Computed values

In the lab, SmS (Fm-3m) shows a volume of 23.15 Å³/atom (diffraction). At the self-consistent phonons (a learned potential corrected by r2SCAN, on DFT's structure as the potential relaxed it when warm) level, SmS (Fm-3m) (temperature: 300) shows a lowest static frequency in the superlattice at 300 K by SCPH in a potential corrected to r2SCAN of 32 cm⁻¹, a static frequency of the softest mode that doubles the cell at 300 K by SCPH in a potential corrected to r2SCAN of 80 cm⁻¹, a static frequency of the lowest optical mode at Γ at 300 K by SCPH in a potential corrected to r2SCAN of 263 cm⁻¹, an anharmonicity σ, with zero-point motion, at 300 K by SCPH in a potential corrected to r2SCAN of 0.20, a volume at 300 K by SCPH in a potential corrected to r2SCAN of 22.88 Å³ per atom and a vibrational free energy at 300 K by SCPH in a potential corrected to r2SCAN of -21.0 meV per atom.